DFT results

Crystal; Space group; Case; measured; Method; Result
WMoS2Se2; No. 6; two-dimensional structure, layer count 2; WMoS2Se2 (alloy, P63/mmc): optical gap 1.74 eV (nanostructure, UV-Vis absorbance); HSE06@PBE; calculated direct band gap 1.630 eV
BeCd4Zn3Te8; No. 6; neutral vacancy on the Zn sublattice (site 1 of 3), calculated in a cell of 32 atoms; -; LDA; "average outward displacement of the defect's nearest neighbors -0.171 angstrom; largest host-atom relaxation distance 0.379 angstrom"
SbSn2; P2; -; -; r2SCAN; mean density of states in a window of roughly ±0.4 eV centred on E_F 0.444 states/eV per atom
Ti2GeSi3; No. 13; -; -; PBEsol; volume 14.3 Å3/atom